Calculated properties

r²SCAN+rVV10 predicts that GdAg2 in I4/mmm has a net magnetization of 0.0 μB/atom.
r²SCAN predicts that NaNi2Se2 in I4/mmm has a formation enthalpy of -0.5 eV atom⁻¹.
r²SCAN gives AcMnGe in I41md, No. 109 a net magnetization of 0.0 μB/atom.
r²SCAN predicts that CaAl3GeS5 in P-3m1, No. 164 has a computed Eg of 0.8 eV.
r²SCAN gives BaMnZnAs2 in I-4m2 an average volume per atom of 23 A^3/atom.
r²SCAN predicts that NASICON-type NaZr2(AsO4)3 has a net magnetization of 0.0 μB/atom.
r²SCAN+rVV10 gives YScCl6 in R3, No. 146 a computed Eg of 4.4 eV.
PBEsol+DMFT at 600 K with a fixed double counting gives V3SbH in Ama2, No. 40 a magnetic-ion contribution to the states at the poorer edge of the DMFT gap (0 if there is no gap or a wide band sets it) of 0.0 %.
r²SCAN+rVV10 predicts that KSnSb in P63mc, No. 186 has a formation enthalpy of -0.4 eV atom⁻¹.
As measured, FeB (Pnma) has a saturation moment per atom of 0.549 μB (powder, magnetometry). r²SCAN gives beta-FeB a net magnetization of 0.0 μB/atom.
G0W0 with the Bethe-Salpeter equation (from r²SCAN) predicts that KSnCl3 in Pnma, No. 62 (remark: estimated for the indirect exciton, with the direct one at 4.60 eV) has a computed optical band gap (G0W0-BSE) of 4.41 eV.
r²SCAN predicts that Nb3Si2 in P4/mbm, No. 127 has an average volume per atom of 16 A^3/atom.
Experimentally, CoO (Fm-3m) has a density of 6.438 g/cm³ (298 K). r²SCAN+U predicts that zinc-blende CoO in F-43m has a density of 5.25 g/cm3 and a ΔE vs. competing phases of -86 meV per atom.
r²SCAN predicts that V3SnN in R-3c has a net magnetization of 0.0 μB/atom.
PBE predicts that Cs3Na2TiAs3 in C2/m has a formation enthalpy of -0.6 eV atom⁻¹.
r²SCAN+rVV10 gives HgIBr in Cmc21, No. 36 an average volume per atom of 36 A^3/atom.
r²SCAN+rVV10 gives LiFeS2 in P1, No. 1 an average volume per atom of 20 A^3/atom.
r²SCAN predicts that cubic quadruple perovskite BiMn7O12 has a formation enthalpy of -2.0 eV atom⁻¹.
r²SCAN gives Cd2SnBi2 in P-3m1, No. 164 a formation enthalpy of 0.1 eV atom⁻¹.
r²SCAN predicts that U2GeAsTe2 in P42/mmc, No. 131 (remark: the magnetic order is undecided) has a max. atomic moment of 2.29 Bohr magnetons, a magnetization of 0.36 T, a magnitude of the spin polarisation P at the Fermi energy of 78 % and an energy of the lowest non-ferromagnetic order relative to the ferromagnetic state of 4 meV per magnetic atom.
HSEsol predicts that KAuTe2 in P2/c, No. 13 has a computed smallest direct gap of 0.72 eV, a density of 5.49 g/cm3 and a ΔE vs. competing phases of 61 meV per atom.
r²SCAN predicts that Fe2CoP in I-4 has a formation enthalpy of -0.3 eV atom⁻¹.
r²SCAN gives Cr3O5 in C2/c, No. 15 an average volume per atom of 10 A^3/atom.
In experiments on UPtIn (P-62m), the saturation moment per atom is 0.0833 μB (Fe2P type, polycrystal, 4.2 K, spontaneous moment). r²SCAN gives UPtIn in P-62m, No. 189 a net magnetization of 0.0 μB/atom.